First-principles data

C14H10 [P21], at 6 GPa; r2SCAN+D3(BJ) (remark: without LO-TO splitting); highest-frequency Γ mode without LO–TO splitting 3280 1/cm; vs observed: C14H10 (P21) at ambient pressure: highest zone-centre phonon = 3088 cm⁻¹ (295 K, Raman scattering)
Si₃GeSn₂ [P3m1]; GFN1-xTB (tight binding); cell volume per atom 25.6 Å3/atom